DFT results

Compound	Space group	Theory	Volume [Å³/atom]	experiment
RbCdAlF6	No. 216	r²SCAN	14.8	-
Ca3GeO5	P63mc	r²SCAN	14.3	-
V3GaN	No. 63	r²SCAN	11.8	-
Ba3TiTe5	No. 44	r2SCAN+rVV10	33.3	-
PbSn(BO3)2	No. 148	r²SCAN	12.1	-
LaNiGeSi	No. 63	DFT-LDA	17.6	-
SrBeS2	No. 122	r²SCAN	20.2	-
iridium ditelluride (IrTe2)	No. 12	r²SCAN	24.3	IrTe2 (C2): volume 23.77 Å³/atom (100 K, diffraction)
Ta2Pt	P4/nmm	r²SCAN	17.1	-
germanium monosulfide (GeS)	No. 1	r2SCAN+D4	21.7	GeS (Pnma): volume 20.48 Å³/atom (diffraction)
CsPa2Sc2As5	No. 166	GGA-PBE	26.1	-
ScCu2GeSi	No. 129	r²SCAN	15.0	-
Cd2Al2S5	No. 81	r2SCAN+rVV10	23.1	-
ordered Rb0.5Li0.5ScO2	No. 160	r²SCAN	12.8	-
Al2(CN2)3	No. 12	r²SCAN	10.6	-
Li4MgTe3	No. 73	r²SCAN	26.1	-
Y2AcPd	No. 62	r²SCAN	31.3	-
Cs2SnO2	No. 62	r2SCAN+rVV10	27.7	-
BaBi2O6	P-31m	optB86b-vdW	17.6	-
BaPbTeO6	P312	r2SCAN+rVV10	16.4	-
beta-hafnium nitride iodide	-	r2SCAN+rVV10	20.6	-
gold monoselenide (AuSe)	No. 12	r2SCAN+D4	26.6	volume 23.11 Å³/atom (diffraction)
Cd2PCl2	No. 14	r²SCAN	24.3	volume 23.90 Å³/atom (diffraction)
AcMgSi	No. 139	r²SCAN	26.9	-
MgScAlO4	No. 10	r²SCAN	10.7	-
NpAl2Si2	No. 164	r²SCAN	20.4	-
Gd3O4Cl	No. 166	r²SCAN	16.6	-
Pt2CdZn	P4/mmm	GGA-PBE	16.0	volume 15.22 Å³/atom (diffraction)
CaPtGe	No. 62	r²SCAN	19.6	volume 19.59 Å³/atom (diffraction)
LaThPbSb	Cmm2	GGA-PBEsol	33.0	-
TiTaWB6	No. 160	r²SCAN	8.8	-
Ni4AuIn	No. 216	GGA-PBE	13.5	-